Calculated properties

A neutral interstitial oxygen atom (O_{i}) in AlNi (P-3m1) (54 atoms per supercell) was studied in DFT-PBEsol, where its electronic density of states near the Fermi level (within about 0.4 eV) equals 1.030 states/eV per atom, its degree of spin polarisation around EF equals -22.56 %, its total spin magnetic moment of the cell equals 5.898 μB and its largest on-site spin moment equals 0.450 μB.
Within DFT-PBEsol, a neutral vacant tungsten site (Va_{W}) (site 1 of 2) in W2NbTiN4 (Amm2) (24 atoms per supercell) is found to have an electronic density of states near the Fermi level (within about 0.4 eV) of 0.256 states/eV per atom.
ordered NbAs0.375P0.625 (Cmm2) was studied in r2SCAN+D3(BJ), where its electronic density of states near the Fermi level (within about 0.4 eV) equals 0.237 states/eV per atom.
Within r2SCAN+rVV10, cubic perovskite FeSrO3 is found to have an electronic density of states near the Fermi level (within about 0.4 eV) of 0.165 states/eV per atom, a degree of spin polarisation around EF of 11.13 % and a largest on-site spin moment of 3.290 μB. When it is measured, the ordered moment is 2.96 μB (for Fe, at 2 K, by neutron diffraction, on a single crystal).